First-principles data

At the LDA level, monoclinic Ti$_2$SiGe$_3$ in C2, monoclinic shows an average DOS within approximately ±0.2 eV of the Fermi level of 0.374 states/eV per atom.

According to HISS, rhombohedral AlGeS$_2$ in R$\bar{3}$m, rhombohedral (keeping the AlSnS$_2$ lattice) has a calculated band gap E$_g$ of 0.00 eV.

According to PBEsol, hexagonal tungsten disilicide has a volume of 13.3 A^3/atom. Experimentally, WSi2 (I4/mmm) has a volume of 13.48 Å³/atom (diffraction).

At the MS-PBEl level, orthorhombic Cu$_3$SbS$_2$Te$_2$ in Cmm2, orthorhombic (remark: doubtful: it includes the strain energy of another functional's geometry) shows an enthalpy of formation of 0.05 eV/atom.

At the r²SCAN level, orthorhombic HfZr$_2$Co$_3$Zn$_3$In$_3$ in Imm2, orthorhombic ((001) plane strained biaxially by +0.5%) shows an a-axis lattice constant of 4.519 Å, a unit cell dimension b of 13.55 Å, a lattice constant c of 6.306 Å, a mass density of 9.277 g cm⁻³, a mean distance to the closest neighbouring atom of 2.738 Å and a smallest first-neighbour distance of hafnium of 2.723 Å.

According to r²SCAN, Ta2VC in P63/mmc has a calculated band gap E$_g$ of 0.00 eV.

According to PET-OMat-S (machine-learned potential), trigonal TaWNb$_2$C$_4$ in P3m1, trigonal has a B$_0$ of 294 GPa.

At the HSE06+BSE level, tetragonal perovskite strontium hafnate shows an E$_B$ of the lowest-lying direct exciton of 0.560 eV and a BSE refractive index at 589 nm of 2.125.

At the LDA level, hexagonal NbNiAs in P$\bar{6}$2m, hexagonal (keeping the MoNiAs lattice) shows an average DOS within approximately ±0.2 eV of the Fermi level of 0.570 states/eV per atom.

According to PBEsol, Nb2Mo4IrPt in Pm has a B$_0$ of 270 GPa.

According to r²SCAN, Ti$_2$CGe MAX phase ((10$\bar{1}$0) plane strained biaxially by +0.5%) has a volume of 13.4 A^3/atom.

According to PBEsol, cubic IrRhZnAl in F$\bar{4}$3m, cubic ((110) plane strained biaxially by -1.6%) has an average DOS within approximately ±0.2 eV of the Fermi level of 0.247 states/eV per atom, an average band velocity magnitude at E$_F$ of 9.141 10⁵ m/s, an E$_{strained}$ − E$_{unstrained}$ of 9.559 meV per atom and a ⟨σ$_∥$⟩ (tension positive) of -7.514 GPa.